At the PET-OMAD-S+D3(BJ) (machine-learned potential) level, In₂GaP₂As (space group Imm2) shows a cell volume per atom of 23.7 Å³ per atom.
At the GGA-PBEsol level, TaCo₃ (space group R-3m) (+4.5% uniaxial strain along [0001]) shows a cell volume per atom of 11.8 Å³ per atom. When unstrained TaCo3 (R-3m) is measured, the volume is 12.21 Å³/atom (diffraction).
According to SevenNet-l3i5+D3(BJ) (machine-learned potential), Cd₂SSe (space group R3m) (-3% biaxial strain in the (0001) plane) has a cell volume per atom of 26.1 Å³ per atom.
According to DFT-LDA, GeF₂ (space group Fm-3m) has a cell volume per atom of 13.0 Å³ per atom. In experiments on GeF2 (P212121), the volume is 16.73 Å³/atom (diffraction).